Calculations on CsLaNF (#160) with HSE06@PBE yield a calculated minimum direct energy gap of 2.503 eV. With HSE06@PBE, we obtain for Ga2AlAs2Sb (#44) (-2.25% uniaxial deformation along [100]) a calculated minimum direct energy gap of 1.006 eV. With rev-vdW-DF2, we obtain for Ag5FCl4 (#139) (using the Ag5FBr4 cell parameters) a calculated minimum direct energy gap of 1.115 eV. Calculations on bismuth(III) telluride (#166) with HSE06 hybrid DFT yield a calculated minimum direct energy gap of 0.562 eV. Measurements on it find a smallest direct gap of 0.18 eV. With GW (G0W0@PBE), we obtain for AlBN2 (R3m) (+1% biaxial strain in the (0001) plane) a calculated minimum direct energy gap of 5.534 eV. With r²SCAN0, we obtain for indium(II) sulfide (#12) (+1% biaxial strain parallel to (001), zero out-of-plane strain) a calculated minimum direct energy gap of 2.892 eV. As measured, unstrained InS (β, orthorhombic) has a smallest direct gap of 2.58 eV. With HSE06@PBE, we obtain for ordered GaSe0.25S0.75 (#156) a calculated minimum direct energy gap of 2.231 eV. With GW (G0W0@PBE), we obtain for Ga2AlP2As (#156) a calculated minimum direct energy gap of 1.706 eV. Calculations on HfPtS4 (P2/m) (-1.5% biaxial strain in the (100) plane) with HSE06@PBE yield a calculated minimum direct energy gap of 1.800 eV. With revPBE, we obtain for BN (F-43m) (at 3 GPa) a calculated minimum direct energy gap of 8.829 eV. In experiments on BN (hexagonal (layered), P63/mmc), the smallest direct gap is 6.42 eV (film, 300 K, photocurrent excitation spectroscopy). With r2SCAN meta-GGA, we obtain for a sheet of ZrSnSe4 (+2.4% biaxial strain in its plane) (remark: doubtful: the gap is so narrow that the bands may be crossed or inverted) a calculated minimum direct energy gap of 0.523 eV. Calculations on rock-salt LiBr (Fm-3m) with DFT (PBE) yield a calculated minimum direct energy gap of 5.166 eV. When it is measured, the band gap is 7.6 eV (rock salt, mostly low-temperature values). Calculations on WCrO6 (#6) with PBE+D3(BJ) yield a calculated minimum direct energy gap of 2.487 eV. With HSE06 hybrid DFT, we obtain for InScO3 (#194) a calculated minimum direct energy gap of 3.701 eV. Calculations on titanium orthosilicate (#216) (pressurized to 4 GPa) with GW (G0W0@PBE) yield a calculated minimum direct energy gap of 7.221 eV. Calculations on ordered W0.25Mo0.75S1.5Se0.5 (#8) with GLLB-SC yield a calculated minimum direct energy gap of 1.798 eV. With r2SCAN meta-GGA, we obtain for Cd2Zn4S3Te3 (#8) (+3% biaxial strain parallel to (001), zero out-of-plane strain) a calculated minimum direct energy gap of 0.936 eV. Calculations on an isolated sheet of gallium monosulfide (using the GaSe cell parameters) with HSE06 hybrid DFT yield a calculated minimum direct energy gap of 2.705 eV. With HSEsol, we obtain for Na6SbBi (#187) (using the Na6AsBi cell parameters) a calculated minimum direct energy gap of 0.730 eV. With DFT-LDA, we obtain for LaYSc2O6 (#155) (pressurized to 4 GPa) a calculated minimum direct energy gap of 3.824 eV. With HSEsol, we obtain for ordered In0.4Ga0.6As (#5) a calculated minimum direct energy gap of 0.837 eV. When In0.4Ga0.6As (alloy, F-43m) is measured, the band gap is 0.9 eV (polycrystal, direct, n-type, extrapolated to 0 K, optical absorption). With HSE06 hybrid DFT, we obtain for ordered Mg0.5Zn0.5S0.75Se0.25 (#156) (+0.8% biaxial strain parallel to (0001)) a calculated minimum direct energy gap of 3.070 eV. With DFT (PBEsol), we obtain for ordered Hf0.5Zr0.25Ti0.25O2 (#12) (-1.5% biaxial strain parallel to (001)) a calculated minimum direct energy gap of 2.468 eV. With GW (G0W0@PBE), we obtain for strontium hafnium sulfide (#99) a calculated minimum direct energy gap of 2.106 eV. Calculations on moissanite-6H (carborundum) (-0.5% uniaxial deformation along [11-20]) with GLLB-SC yield a calculated minimum direct energy gap of 4.402 eV. When unstrained SiC (cubic, F-43m) is measured, the smallest direct gap is 6.0 eV (300 K). Calculations on antimony tritelluride (#62) with r²SCAN+D3(BJ) yield a calculated minimum direct energy gap of 0.620 eV. Calculations on YInGa2O6 (#164) (using the ScInGa2O6 cell parameters) with vdW-DF yield a calculated minimum direct energy gap of 2.103 eV. Calculations on K2Na2OI2 (#139) (pressurized to 2 GPa) with DFT-LDA yield a calculated minimum direct energy gap of 1.407 eV. Calculations on YLuSi2O7 (#5) (-1.6% biaxial strain parallel to (001)) with HSE06@PBE yield a calculated minimum direct energy gap of 6.671 eV. With GLLB-SC, we obtain for an isolated sheet of lead(II) telluride (using the SnTe cell parameters) a calculated minimum direct energy gap of 1.855 eV. Calculations on ordered InGa0.5Al0.5S3 (#8) with HSE06@PBE yield a calculated minimum direct energy gap of 2.464 eV. Calculations on GeSi2N4 (#6) (-3% biaxial strain parallel to (100)) with PBE+D3 yield a calculated minimum direct energy gap of 4.176 eV.